Calculated properties

Formula	Symmetry	Case	Functional	Result	experiment
SnWO4	#198	-	r²SCAN	a 7.359 angstrom; density ρ 6.109 g cm⁻³; mean distance to the closest neighbouring atom 1.841 angstrom	a = 7.299 Å
Zr2HfNbSe8	C2/m	+2% biaxial strain in the (100) plane	rVV10	average volume per atom 25.7 Å3/atom	-